Simulation summary

| compound | symmetry | system | method | remark | computed energy gap [eV] | lab value |
|---|---|---|---|---|---|---|
| MgZnO2 | P4/mmm | -1.5% uniaxial strain along [110] | optB88-vdW | - | 1.70 | Mg0.5Zn0.5O (alloy): band gap 4.5 eV (film) |
| Sr$_3$LaY$_3$O$_9$ | R3 | - | DFT-HSE06 | - | 5.04 | - |
| Ni5AuPd2 | Cmmm | - | vdW-DF-cx | - | 0.00 | - |
| RbPSe$_3$ | Immm | - | DFT (LDA) | - | 0.58 | - |
| SnPtS$_2$Te$_2$ | P2/m | uniaxially strained by -3.6% along [100], zero transverse strain | HSE12s | - | 0.31 | - |
| BiAsTe$_2$S | P2/m | - | HSE06+D3(BJ) | - | 0.37 | - |
| Al2B3N5 | I-4m2 | +2% biaxial strain in the (100) plane, other dimensions held | DFT-HSE06 | - | 3.70 | - |
| Zr2SnS2Se4 | P3m1 | -1.2% uniaxial strain along [11-20] | r2SCAN+D3(BJ) | - | 0.43 | - |
| Ge2Sn4SiC | Amm2 | - | r2SCAN+SOC | - | 0.00 | - |
| BaCo$_2$Sn$_2$ | I4/mmm | - | DFT-HSE06 | doubtful: the cell isn't fully relaxed | 0.00 | - |
| Cd$_3$ZnSe$_4$ | R3m | keeping the Cd$_3$ZnS$_4$ lattice | LMBJ | - | 2.22 | - |
| RbH | P6$_3$/mmc | - | r2SCAN+D4 | - | 3.21 | RbH (Fm-3m): optical gap 4.91 eV (at an unstated temperature, by optical transmission) |
| ZnS | R3m | (0001) plane strained biaxially by +4.5%, remaining dimensions unchanged | DD-r2SCANH | - | 3.35 | unstrained ZnS (phase not stated): band gap 3.68 eV (bulk, approximate value) |
| Na5H4F | R-3m | - | HISS | - | 5.36 | - |
| Sc2ZnAl | P4/mmm | +2% biaxial strain in the (110) plane | r2SCAN+D3(BJ) | - | 0.00 | - |
| Sc6BiAs2Se3 | C2/m | - | DFT-r2SCAN | - | 0.00 | - |
| AlVO$_4$ | C2/m | - | DFT-PBEsol | - | 2.63 | - |
| Na$_2$MgZrSe$_4$ | P2/m | -0.5% (010) biaxial strain | DFT-HSE06 | - | 1.50 | - |
| Rb3ClBr2 | P-3m1 | on the lattice of Cs3ClBr2 | DD-r2SCANH | - | 7.46 | - |
| In$_5$P$_4$Sb | I$\bar{4}$m2 | -3% (001) biaxial strain | DFT-HSE06 | - | 0.68 | - |
| HfTiW | Imma | - | DFT-HSE06 | - | 0.00 | - |
| CaCd2PdPt | Cmcm | - | HSEsol | - | 0.00 | - |
| Sc$_2$InN$_3$ | P$\bar{3}$m1 | - | GW (G₀W₀@r2SCAN) | - | 2.14 | - |
| PtCd$_2$ | Cmcm | - | DFT-r2SCAN | - | 0.00 | - |